DFT results

Formula & Symmetry & Case & Functional & Remark & Calculated energy gap [eV] & measured \\
\hline
Ti$_2$CdNiO$_6$ & R3, #146 & - & GGA-PBEsol & - & 1.16 & - \\
wurtzite manganese(II) oxide & P6$_3$mc, #186 & magnetic ordering: ferromagnetic & LAK & - & 0.00 & MnO (Fm-3m): band gap 4.1 eV (powder, O K-edge x-ray emission and absorption) \\
VTaC & P$\bar{3}$m1, #164 & in the unit cell of TaNbC & r2SCAN meta-GGA & - & 0.00 & - \\
ordered W$_{0.5}$Mo$_{0.5}$Te$_2$ & P$\bar{6}$m2, #187 & - & optB88-vdW & - & 0.75 & - \\
SnIn & C222, #21 & - & r2SCAN meta-GGA & - & 0.00 & SnIn (phase not stated): band gap 0 eV (a metal, no gap) \\
ordered Sn$_{0.25}$Si$_{0.75}$C & P3m1, #156 & (0001) biaxial strain, ε = +0.75% & GFN1-xTB (tight binding) & - & 1.90 & - \\
magnesium chloride (MgCl$_2$) & P4$_2$/mnm, #136 & (001) biaxial strain, ε = +2% & SCAN & - & 5.49 & unstrained MgCl2 (R-3m): band gap 9.2 eV \\
CdSnO$_2$ & P4mm, #99 & in the unit cell of SnZnO$_2$ & HSE06@PBE & - & 1.10 & - \\
TaTiS$_4$ & P$\bar{3}$m1, #164 & - & rVV10 & - & 0.00 & - \\
AlInO$_3$ & Cm, #8 & (010) biaxial strain, ε = +1.6% & HSE06@PBE & - & 3.42 & - \\
Pb$_2$LuAsSe$_6$ & P4/mmm, #123 & - & GGA-PBE & - & 0.00 & - \\
Sn$_2$Sr$_2$As$_3$Cl$_3$ & Cm, #8 & - & rev-vdW-DF2 & doubtful & 0.00 & - \\